Computed values

PET-OMat-S (machine-learned potential) predicts that B$_2$S$_2$Te (space group I4$_1$md, no. 109) (remark: without LO-TO splitting) has a highest zone-center phonon frequency of 747 cm-1.

rigid-ion Morse (force field) predicts that Zr$_3$GeO$_8$ (space group Amm2, no. 38) (remark: without LO-TO splitting) has a highest zone-center phonon frequency of 900 cm-1.

PBE+D3(BJ) predicts that ZrCl$_4$ (space group P2/c, no. 13) (-1.2% biaxial strain parallel to (001)) (remark: without LO-TO splitting) has a highest zone-center phonon frequency of 397 cm-1.

DFT (PBEsol) gives hexagonal-diamond Ge (space group P6$_3$/mmc, no. 194) (at 4.5 GPa) (remark: without LO-TO splitting) a highest zone-center phonon frequency of 308 cm-1. In the lab, Ge (4-layer polytype, P63/mmc) at ambient pressure shows a highest zone-centre phonon of 299 cm⁻¹ (powder, Raman).

revPBE predicts that Al$_3$PAs$_2$ (space group Imm2, no. 44) (remark: without LO-TO splitting) has a highest zone-center phonon frequency of 403 cm-1.

AM05 predicts that LiAl5S8 (space group F-43m) (remark: without LO-TO splitting) has a highest zone-center phonon frequency of 474 cm-1.

SevenNet-0 (machine-learned potential) predicts that PbGe$_9$ (space group R3m, no. 160) (remark: without LO-TO splitting) has a highest zone-center phonon frequency of 207 cm-1.

DFT (PBEsol) gives WCrO$_6$ (space group P4/mmm, no. 123) (remark: without LO-TO splitting) a highest zone-center phonon frequency of 885 cm-1.